DFT results

orthorhombic LuScS₂Cl₂ (Pmm2, no. 25)
functional: PET-OMAD-S+D3(BJ) (machine-learned potential)
average volume per atom: 22.4 Å³/atom

VMo2S5Se (P3m1), on the lattice of WMo2S5Se
functional: rVV10
density of states N(E) averaged over approximately EF ± 0.2 eV: 0.204 states/eV per atom
spin polarisation near the Fermi level: -59.63 %
maximum atom-resolved spin moment: 0.789 μB

tetragonal KAlGeO₄ (I4̄, no. 82)
functional: hybrid DFT (HSE06)
calculated minimum direct band gap: 5.973 eV
direction-averaged hole mass mh (harmonic mean): 3.374 mₑ

ZrNiCuAl (F-43m), +0.75% biaxial strain in the (001) plane
functional: DFT (LDA)
density of states N(E) averaged over approximately EF ± 0.2 eV: 0.456 states/eV per atom
mean Fermi speed: 3.760 10⁵ m/s

Li2WO4 (Fd-3m)
functional: DFT-PBEsol
average volume per atom: 10.7 Å³/atom
experiment: Li2WO4 (C2/c): volume = 10.36 Å³/atom (diffraction)

tetragonal AgInSe₂, -4.5% uniaxial strain along [110]
functional: GAM
average volume per atom: 30.4 Å³/atom
experiment: unstrained AgInSe2 (I-42d): volume = 27.00 Å³/atom (diffraction)

rhombohedral BeCdZn₂O₄ (R3m, no. 160)
functional: DFT (r2SCAN)
calculated minimum direct band gap: 0.882 eV

Pb2CdSnS4 (R-3m), on the lattice of Pb2CdSnSe4
functional: DFT (r2SCAN)
frequency of the lowest Γ-point optical mode (negative values denote imaginary frequencies): -88.45 cm-1

tetragonal HfMo₂VC₄ (I4/mmm, no. 139)
functional: hybrid DFT (HSE06)
calculated VBM–CBM gap: 0.00 eV

Ga3AlPAs3 (P3m1), -1% biaxial strain in the (0001) plane
functional: DFT (r2SCAN)
remark: without LO-TO splitting
maximum zone-center phonon frequency (no LO-TO splitting): 388 cm-1

tetragonal ZrAuCu (I4mm, no. 107)
functional: DFT-PBEsol
lattice parameter a: 3.407 Å
lattice constant c: 8.618 Å
calculated density: 11.68 g cm⁻³
avg. NN distance rNN: 2.753 Å

trigonal Ga₅AlN₂Sb₄ (P3m1, no. 156)
functional: hybrid DFT (HSE06)
E_f: 0.15 eV per atom

monoclinic RbGeH₂ (C2, no. 5)
functional: r2SCAN+SOC
direction-averaged hole mass mh (harmonic mean): 1.904 mₑ

orthorhombic Al₂Ga₂P₂AsSb (Pmm2, no. 25)
functional: HISS
me*: 0.28 mₑ

cubic TiNb (Fd3̄m, no. 227)
functional: DFT-PBEsol
average volume per atom: 16.9 Å³/atom

K2MgBrClI2 (Immm)
functional: DFT-PBEsol
E_f: -1.68 eV per atom

trigonal AgCuF₆ (P312, no. 149)
functional: DFT-PBEsol
maximum atom-resolved spin moment: 0.620 μB

tetragonal Hf₂Rh₂AsP (P4̄m2, no. 115)
functional: DFT-PBEsol
frequency of the lowest Γ-point optical mode (negative values denote imaginary frequencies): 113.2 cm-1

MgCd3Ge2O8 (R-3m)
functional: PET-OMat-S+D3(BJ) (machine-learned potential)
shear modulus (VRH average): 56.29 GPa
polycrystalline Young's modulus (Hill): 149.7 GPa
elastic stiffness coefficient c11: 211.9 GPa
elastic stiffness coefficient c12: 104.1 GPa
elastic stiffness coefficient c13: 109.0 GPa
elastic stiffness coefficient c33: 251.0 GPa

tetragonal LiBaInBi₂ (I4̄m2, no. 119)
functional: r2SCAN+D3(BJ)
calculated VBM–CBM gap: 0.00 eV

orthorhombic SiSn (Pmma, no. 51), +3.6% biaxial strain in the (001) plane
functional: OFR2
average volume per atom: 27.6 Å³/atom

trigonal Al₂Si (P3̄m1, no. 164)
functional: r2SCAN+rVV10
average volume per atom: 18.5 Å³/atom

orthorhombic BeZn₂S₃ (Imm2, no. 44), at 9 GPa
functional: DFT (r2SCAN)
frequency of the lowest Γ-point optical mode (negative values denote imaginary frequencies): 88.20 cm-1
average electronic part of the relative permittivity: 5.398
long-wavelength index of refraction (isotropic average): 2.323

YRu2Ga2C (P4/mmm)
functional: hybrid DFT (HSE06)
frequency of the lowest Γ-point optical mode (negative values denote imaginary frequencies): 105.4 cm-1